Simulation summary

Task: estimate the GAM result for Hg5ZnS4Te2 (P3m1).
Answer: lowest q = 0 optical phonon frequency ν_opt (minus sign if imaginary) 15.25 cm^-1

Q: What does DFT (PBEsol) give for L12 Fe3Ga (Pm-3m) (uniaxially strained by +1.5% along [111], zero transverse strain)?
A: The net magnetization is 1.73 Bohr magnetons per atom.

Task: estimate the DFT (PBEsol) result for LaAgSbF (P4/nmm).
Answer: N(E) within ~0.2 eV of EF 0.037 states/eV per atom

Task: estimate the MACE-MPA-0 (machine-learned potential) result for ordered Ba0.5Sr0.5MgSi (P4mm) (uniaxially strained by -3.6% along [100], zero transverse strain).
Answer: strain-induced change in total energy 9.105 meV atom⁻¹ and uniaxial stress (tension positive) -2.981 GPa

Q: What does rVV10 give for BaScAgTe3 (Cmcm) (remark: doubtful: the gap is so narrow that the bands may be inverted)?
A: The effective mass of electrons is 0.67 m_0.

Q: What does r2SCAN+D3(BJ) give for Hf2 S4 Te2 Zr1 (P3m1)?
A: The cell parameter a is 3.733 Å, the lattice parameter c is 18.64 Å, the density ρ is 6.141 g cm⁻³ and the avg. NN distance rNN is 2.619 Å.

Task: estimate the PBE0 result for As2Se3 (C2/m) (+2% uniaxial strain along [010]).
Answer: computed lowest direct bandgap 1.599 eV
When unstrained As2Se3 (phase not stated) is measured, the smallest direct gap is 2.2 eV (single crystal, optical absorption and photoconduction).

Q: What does HSE06+D3 give for skippenite (Bi2Se2Te) (+3.6% uniaxial deformation along [0001])?
A: The avg. transverse strain εT is -0.396 %.

Q: What does DFT (r2SCAN) give for Ca1 F6 Te1 (C2/m) (remark: doubtful: two programs disagree under PBEsol)?
A: The cell parameter a is 10.26 Å, the lattice parameter c is 5.912 Å and the avg. NN distance rNN is 2.097 Å.

Task: estimate the DFT (r2SCAN) result for CaCoF5 (C2/m) (-1% biaxial strain in the (001) plane).
Answer: computed bandgap energy 1.26 eV

Task: estimate the r2SCAN+rVV10 result for Mo3WO12 (Cm) (+3% biaxial strain in the (001) plane).
Answer: cell parameter a 7.963 Å, lattice parameter b 7.628 Å, lattice parameter c 6.985 Å, density ρ 5.493 g cm⁻³, avg. NN distance rNN 1.774 Å and minimum first-shell coordination distance d_min of Mo 1.674 Å

Q: What does mBJ give for Si (P4_32_12)?
A: The optical transition energy (median) is 3.440 eV.

Q: What does hybrid DFT (HSE06) give for the indium tungsten oxide In6WO12 (R-3) (+2.4% (10-10) biaxial strain)?
A: The computed bandgap energy is 3.43 eV.

Task: estimate the DFT (PBEsol) result for As4 B1 In4 P1 (Imm2) (remark: without LO-TO splitting).
Answer: top zone-centre optical mode 587 cm^-1

Q: What does r2SCAN+rVV10 give for the Pd-Au-Pb compound Pd12AuPb3 (P4/mmm)?
A: The R(589 nm) is 63.89 %, the RI at 589 nm is 3.048, the 589 nm extinction coefficient is 4.168, the RI at 193 nm is 1.209 and the 193 nm extinction coefficient is 1.676.

Task: estimate the DFT (PBEsol) result for MgLa2ZrO6 (R-3) (+1% biaxial strain in the (0001) plane).
Answer: orientationally averaged effective hole mass (harmonic average) 1.103 m_0, optical transition energy (median) 7.992 eV, strain-induced change in total energy 2.571 meV atom⁻¹ and average in-plane normal stress (+ tensile, − compressive) 3.416 GPa

Task: estimate the DFT (r2SCAN) result for Mn3Si (Fm-3m).
Answer: N(E) within ~0.2 eV of EF 0.573 states/eV per atom, average band velocity magnitude at EF 2.631 10⁵ m/s, spin polarization P close to the Fermi level 59.70 % and largest on-site spin moment 2.856 μB
In the lab, it shows an ordered moment of 0.19 μB (single crystal, for Mn, single-crystal neutron diffraction).

Q: What does PET-OMat-S (machine-learned potential) give for Hg1 Se1 Si1 (P2_1/m) (remark: doubtful: it relaxed to a cell whose proportions differ from the given one's by over 8%; without LO-TO splitting)?
A: The top zone-centre optical mode is 263 cm^-1.

Task: estimate the PBEsol+DMFT result for the cobalt nitride CoN (P-6m2).
Answer: largest persistent d-electron local moment in the paramagnet 0.454 μB, largest unscreened (instantaneous) d-shell local moment 1.669 μB and quasiparticle mass enhancement 1.724

Task: estimate the r2SCAN+D3(BJ)-ATM result for C10H8N2S (P-1).
Answer: effective mass of electrons 2.66 m_0

Q: What does SevenNet-0 (machine-learned potential) give for Hf2PtGe (P21/m) (remark: without LO-TO splitting)?
A: The top zone-centre optical mode is 204 cm^-1.

Q: What does hybrid DFT (HSE06) give for the tungsten molybdenum vanadium telluride W2MoVTe8 (P3m1)?
A: The computed bandgap energy is 0.51 eV.

Task: estimate the DFT (LDA) result for Cs3 F1 H2 (Cmcm) (remark: doubtful: it includes the strain energy of another functional's geometry).
Answer: formation enthalpy -1.11 eV atom⁻¹

Task: estimate the PET-MAD-S 1.6 (machine-learned potential) result for B5 N4 P1 (Imm2).
Answer: Debye temperature derived from elastic moduli 1574 K